compound & space group & functional & remark & result & experiment \\
\hline
ScInTe2 & C2/m & BEEF-vdW & - & V/N 32.4 Å^3/atom & - \\
CoAl3 & Cmcm, #63 & EAM (force field) & - & G_VRH 42.60 GPa; Hill-averaged Young's modulus 111.3 GPa; Poisson's ratio (Voigt–Reuss–Hill average) 0.306; longitudinal sound speed in the polycrystalline material 6.313 km s⁻¹; v_t (polycrystal) 3.337 km s⁻¹; θ_D from the mean sound velocity 448.6 K & - \\
SrPbF6 & R-3, #148 & SG4 & doubtful & hole effective mass m_h* harmonically averaged over directions 7.880 mₑ & - \\
Ge2Zn3O5 & Cm, #8 & r2SCAN+rVV10 & - & ΔH_f -1.37 eV atom⁻¹ & - \\
TaVSi2P2 & P4mm, #99 & r2SCAN meta-GGA & - & ΔH_f -0.58 eV atom⁻¹ & - \\
tetradymite-type Bi2Te2Se & R-3m & HSE06+D3(BJ) & - & calculated E_g (direct) 0.380 eV & band gap = 0.3 eV (kawazulite, rhombohedral tetradymite-type, single crystal, 295 K, infrared reflectance with Kramers-Kronig analysis) \\
ordered Sn0.125Si0.875 & P3m1, #156 & DFT (PBEsol) & - & V/N 21.6 Å^3/atom & - \\
Bi2GaO4F & C2/m, #12 & DFT (PBEsol) & - & ΔH_f -1.59 eV atom⁻¹ & - \\